Computed values

antiperovskite Ca3SnO [Pm-3m] (+1.5% uniaxial strain along [111]) was studied in DFT-r2SCAN, where its calculated E_g (direct) equals 0.162 eV. Within DFT-PBEsol, CaCoS2O8 [#12] (spin spiral, turn angle 120°) is found to have an average nearest-neighbour interatomic distance of 1.595 Å. Experimentally, NbS (P63/mmc) has a volume of 15.42 Å³/atom (diffraction). NiAs-type NbS [#194] was studied in DFT-r2SCAN, where its V/N equals 16 Å³ per atom. Within DFT-r2SCAN, PdSiP2 [Ima2] (on the lattice of NiSiP2) is found to have a DOS within ~0.4 eV of E_F of 0.288 states/eV per atom. LiRhSe2 [P-3m1] (at 4 GPa) was studied in vdW-DF-cx, where its bulk modulus B equals 88 GPa. Within PET-MAD-S 1.6 (machine-learned potential), InAl3As2Bi2 [#156] is found to have a bulk modulus B of 52 GPa. LiAu2Al [#225] was studied in TM, where its DOS within ~0.2 eV of E_F equals 0.248 states/eV per atom and its avg. Fermi velocity v_F equals 12.81 10⁵ m/s. Within GLLB-SC, Mg3Cd2ZnS6 [#115] is found to have a hole effective mass (harmonic mean over directions) of 0.658 m₀. Within DFT-PBEsol, Ti2ReIr2CoAl2 [#115] (remark: doubtful) is found to have a largest local spin magnetic moment μ_spin of 0.204 Bohr magnetons. Cr4ZrSe8 [#164] (under biaxial strain of +2.25% in the (0001) plane, other dimensions fixed) was studied in OFR2, where its calculated E_g equals 0.0 eV. Within OFR2, Fe2Ir5Ni2Si [#123] is found to have a V/N of 12 Å³ per atom. alpha-UCdO4 (+4.5% equibiaxial strain in (0001)) was studied in DFT-r2SCAN (remark: without LO-TO splitting), where its highest optical phonon frequency at Γ equals 683 cm⁻¹.